NiIrP (P4/nmm, #129) was studied in GGA-PBEsol, where its single-crystal elastic constant C33 equals 483.7 GPa, its single-crystal elastic constant C44 equals 75.26 GPa, its isotropic Poisson ratio (VRH) equals 0.359, its polycrystalline P-wave velocity equals 5.414 km s⁻¹, its vt (polycrystal) equals 2.538 km s⁻¹ and its ΘD (elastic) equals 372.3 K.
Cu6NbTi2 (P6/mmm, #191) was studied in GGA-PBEsol, where its average DOS within approximately ±0.2 eV of the Fermi level equals 0.545 states/eV per atom.
Within HSE06 hybrid DFT, GaBN2 (P3m1) is found to have a computed E_gap of 4.74 eV.
Li3ClI2 (Imm2) was studied in PBEsol+D3(BJ), where its mh* (harmonic average over directions) equals 1.152 m0, its G_Hill equals 3.78 GPa, its Young's modulus E in the Hill approximation equals 10.59 GPa, its isotropic Poisson ratio (VRH) equals 0.400 and its polycrystalline P-wave velocity equals 2.645 km s⁻¹.
Within r2SCAN+SOC, CrV2B6 (P6/mmm, #191) is found to have a magnetic moment of 0.15 μ_B/atom.
Within HSE06 hybrid DFT, VMo3 (Fm-3m) (at 5 GPa) is found to have a single-crystal elastic constant C44 of 95.37 GPa, an isotropic Poisson ratio (VRH) of 0.315, a polycrystalline P-wave velocity of 6.874 km s⁻¹, a vt (polycrystal) of 3.572 km s⁻¹ and a ΘD (elastic) of 488.1 K.
In the lab, LuC2 (I4/mmm) shows a band gap of 0 eV (a metal, no gap). LuC2 (C2/c) was studied in GGA-PBEsol, where its computed E_gap equals 0.00 eV.
Within GGA-PBEsol, VBaAs2O8 (C2/m, #12) is found to have an average DOS within approximately ±0.4 eV of the Fermi level of 0.224 states/eV per atom, an electron spin polarization in an energy window around EF of 95.91 % and a maximum local spin moment of 0.745 μB.
Within RS-DDH, AgScKFrCl6 (F-43m, #216) is found to have a computed direct band gap of 6.133 eV and a median optical transition energy of 12.40 eV.
Within DFT-LDA, Cu2PtMn (P4/mmm, #123) (at a pressure of 7.5 GPa) is found to have an average volume per atom of 12.0 Å³ per atom.
PtHf3Se8 (P1, #1) (P1 site ordering) was studied in PET-OMAD-S+D3(BJ) (machine-learned potential) (remark: doubtful: a label or description may not fit the structure that was computed), where its total energy with respect to the C2/m-ordered phase equals 17.11 meV per atom.
Within optB88-vdW, Pt2PdTa3 (P4/mmm, #123) is found to have an average DOS within approximately ±0.2 eV of the Fermi level of 0.663 states/eV per atom.
Within GGA-PBEsol, FeMoV2 (Fm-3m, #225) is found to have an average DOS within approximately ±0.2 eV of the Fermi level of 0.545 states/eV per atom, a G_Hill of 117.0 GPa, a Young's modulus E in the Hill approximation of 303.5 GPa, a single-crystal elastic constant C11 of 473.7 GPa, a single-crystal elastic constant C12 of 135.9 GPa and a single-crystal elastic constant C44 of 91.23 GPa.
Within EAM (force field), Pd2Ag3Ti3 (R-3m, #166) is found to have an average volume per atom of 17.0 Å³ per atom.
C10H8BrP3O2 (P21/m) was studied in DFT-LDA, where its mh* (harmonic average over directions) equals 3.469 m0.
PbAg2BaSSe3 (Cm, #8) was studied in r2SCAN meta-GGA, where its enthalpy of formation equals -0.75 eV/atom.
Within rev-vdW-DF2, WTaS4 (P-6m2, #187) is found to have a lowest optical-branch frequency at the BZ center (negative for an imaginary mode) of 17.39 cm^-1.
Within GGA-PBEsol, Zn2HgTe3 (Cm, #8) (Imm2 site ordering) is found to have a total energy with respect to the Cc-ordered phase of 0.718 meV per atom.
RhSr3C3P2N (Pm, #6) was studied in GGA-PBEsol, where its G_Hill equals 16.94 GPa, its Young's modulus E in the Hill approximation equals 43.04 GPa, its isotropic Poisson ratio (VRH) equals 0.270, its polycrystalline P-wave velocity equals 3.722 km s⁻¹ and its vt (polycrystal) equals 2.088 km s⁻¹.
In5AsSb4 (R3m, #160) ((0001)-plane biaxial strain: +4.5%) was studied in PET-MAD-S 1.6 (machine-learned potential), where its average volume per atom equals 35.7 Å³ per atom.
Within r2SCAN+D3(BJ), C5H8Cl8Ta2O5 (P21/c) is found to have an average volume per atom of 15.8 Å³ per atom.
Ga4CdP4S (R3m, #160) was studied in GGA-PBEsol, where its lowest optical-branch frequency at the BZ center (negative for an imaginary mode) equals 41.87 cm^-1.
Within SOGGA11, Cu3V (Pmmn, #59) is found to have an enthalpy of formation of 0.15 eV/atom.
Within GGA-PBEsol, Al3Co3NbTa (P4mm, #99) ((001)-plane biaxial strain: +2%) is found to have an average volume per atom of 13.8 Å³ per atom.
CaYPTe (R3m) was studied in HSE12, where its average volume per atom equals 27.2 Å³ per atom.
Within GGA-PBEsol, HfTi2CrN4 (R3m, #160) (at a pressure of 8 GPa) is found to have an average volume per atom of 9.4 Å³ per atom.
In the lab, C18Br6 (Fdd2) at ambient pressure shows a volume of 19.28 Å³/atom (150 K, diffraction). Within rVV10, C18Br6 (Fdd2) (at 3 GPa) is found to have an average volume per atom of 16.6 Å³ per atom.
Within optB88-vdW, tetragonal double perovskite AuAgCs2Cl6 (uniaxial strain ∥ [001]: +0.8%) is found to have a mh* (harmonic average over directions) of 0.363 m0.
Within HSE12s, Cr3Cu2SbSe8 (R-3m, #166) (two-up, one-down spin sequence) is found to have a maximum local spin moment of 3.108 μB.
Within r2SCAN+rVV10, Pb3CdSe4 (Amm2) is found to have a mh* (harmonic average over directions) of 0.199 m0.
MgIn2Se2Te2 (C2) was studied in evGW0@r2SCAN, where its computed direct band gap equals 2.323 eV.
Within GGA-PBEsol, perovskite cesium cadmium fluoride is found to have an average volume per atom of 17.9 Å³ per atom.